First-principles data

HSE06, as a correction to r2SCAN+rVV10 predicts that the (010) surface of Tl2AsF5 (space group Cm) (remark: a learned potential puts a cut that couldn't be used 0.13 J/m² lower) has an ionisation potential at the HSE06 level of 7.53 eV and a depth of the HSE06 conduction band edge below the vacuum level at the most stable surface of 2.84 eV.
HSE06, as a correction to r2SCAN+rVV10 predicts that the (10-2) surface of Zn2TeI3 (space group P21/c, #14) (against: TiO2) has an ionisation potential at the HSE06 level of 6.85 eV and an E_vac − E_C (HSE06) of 4.03 eV.
HSE06, as a correction to r2SCAN+rVV10 predicts that the (10-14) surface of KDyTe2 (space group R-3m, #166) (remark: 4f levels left out) has an ionisation potential at the HSE06 level of 4.78 eV and an E_vac − E_C (HSE06) of 3.03 eV.
HSE06, as a correction to r2SCAN+rVV10 gives the (001) surface of Cu2CdSnTe4 (space group I-42m, #121) an ionisation potential at the HSE06 level of 4.98 eV and an E_vac − E_C (HSE06) of 4.29 eV.
HSE06, as a correction to r2SCAN+rVV10 predicts that the (001) surface of KTaOCl4 (space group C2, #5) has an ionisation potential at the HSE06 level of 6.36 eV and an E_vac − E_C (HSE06) of 2.10 eV.
HSE06, as a correction to r2SCAN predicts that the (100) surface of LuAlO3 (space group Pnma) (remark: about 0.6 eV less on a face of like energy) has an ionisation potential at the HSE06 level of 7.80 eV and an E_vac − E_C (HSE06) of 0.04 eV.
HSE06, as a correction to r2SCAN+rVV10 predicts that the (110) surface of AgCd2AlTe4 (space group I-42m, #121) (remark: about 0.3 eV less on a face of like energy) has an ionisation potential at the HSE06 level of 5.70 eV and an E_vac − E_C (HSE06) of 3.73 eV.
HSE06, as a correction to r2SCAN+rVV10 gives the (10-1) surface of ScTa3O9 (space group C2/c, #15) an ionisation potential at the HSE06 level of 8.59 eV and a depth of the HSE06 conduction band edge below the vacuum level at the most stable surface of 3.18 eV.
HSE06, as a correction to r2SCAN+rVV10 gives the (102) surface of defect chalcopyrite ZnGa2Te4 an ionisation potential at the HSE06 level of 5.58 eV and a depth of the HSE06 conduction band edge below the vacuum level at the most stable surface of 3.93 eV.
HSE06, as a correction to r2SCAN+rVV10 predicts that the (010) surface of CuCdGaS3 (space group Cm, #8) has an ionisation potential at the HSE06 level of 5.63 eV and an E_vac − E_C (HSE06) of 4.17 eV.
HSE06, as a correction to r2SCAN+rVV10 predicts that the (110) surface of SrTe3O8 (space group P42/m, #84) has an ionisation potential at the HSE06 level of 5.48 eV and a depth of the HSE06 conduction band edge below the vacuum level at the most stable surface of 1.55 eV.
HSE06, as a correction to r2SCAN gives the (101) surface of RbCdBr3 (space group Pnma, #62) an ionisation potential at the HSE06 level of 7.29 eV and an E_vac − E_C (HSE06) of 3.22 eV.
HSE06, as a correction to r2SCAN+rVV10 predicts that the (001) surface of Cu2CdSiTeSe3 (space group Cm) (remark: from the mean of two faces 0.3 eV apart) has an ionisation potential at the HSE06 level of 5.20 eV and an E_vac − E_C (HSE06) of 3.78 eV.
HSE06, as a correction to r2SCAN+rVV10 predicts that the (110) surface of GaP has an ionisation potential at the HSE06 level of 5.74 eV and an E_vac − E_C (HSE06) of 3.49 eV. In experiments on it, the ionisation energy is 6.01 eV ((110) face) and the electron affinity is 3.74 eV ((110) face, photoemission ionisation energy less the band gap).
HSE06, as a correction to r2SCAN+rVV10 predicts that the (100) surface of Li2MgCdP2 (space group P-4m2, #115) (remark: about 0.5 eV more on a face of like energy) has an ionisation potential at the HSE06 level of 4.55 eV and an E_vac − E_C (HSE06) of 2.56 eV.
HSE06, as a correction to r2SCAN+rVV10 gives the (010) surface of ZnWO4 (space group P2/c) an ionisation potential at the HSE06 level of 8.14 eV and a depth of the HSE06 conduction band edge below the vacuum level at the most stable surface of 3.61 eV.
HSE06, as a correction to r2SCAN+rVV10 predicts that the (11-1) surface of Cu2Ga2Te3S (space group C2, #5) has an ionisation potential at the HSE06 level of 5.32 eV and a depth of the HSE06 conduction band edge below the vacuum level at the most stable surface of 3.84 eV.
HSE06, as a correction to r2SCAN+rVV10 predicts that the (20-1) surface of Ba2Bi2O2Te3 (space group C2/m) has an ionisation potential at the HSE06 level of 4.90 eV and a depth of the HSE06 conduction band edge below the vacuum level at the most stable surface of 3.21 eV.
HSE06, as a correction to r2SCAN+rVV10 gives the (11-20) surface of CdAlSbTe (space group R3m, #160) an ionisation potential at the HSE06 level of 5.38 eV and a depth of the HSE06 conduction band edge below the vacuum level at the most stable surface of 3.63 eV.
HSE06, as a correction to r2SCAN gives the (110) surface of cubic LaGaO3 (remark: the crystal distorts in a learned potential) an ionisation potential at the HSE06 level of 7.38 eV and an E_vac − E_C (HSE06) of 2.65 eV.
HSE06, as a correction to r2SCAN+rVV10 predicts that the (110) surface of Ag2BeSiS4 (space group I-4) (remark: a learned potential puts a cut that couldn't be used 0.07 J/m² lower) has an ionisation potential at the HSE06 level of 6.45 eV and an E_vac − E_C (HSE06) of 3.02 eV.
HSE06, as a correction to r2SCAN+U+rVV10 predicts that the (121) surface of InCrO3 (space group Pnma, #62) has an ionisation potential at the HSE06 level of 7.09 eV and an E_vac − E_C (HSE06) of 3.99 eV.
HSE06, as a correction to r2SCAN+rVV10 predicts that the (001) surface of GeSe2 (space group P42/nmc, #137) has an ionisation potential at the HSE06 level of 5.47 eV and an E_vac − E_C (HSE06) of 4.32 eV.
HSE06, as a correction to r2SCAN+rVV10 gives the (100) surface of triclinic La2W2O9 (remark: about 0.8 eV more on a face of like energy) an ionisation potential at the HSE06 level of 7.38 eV and an E_vac − E_C (HSE06) of 2.90 eV.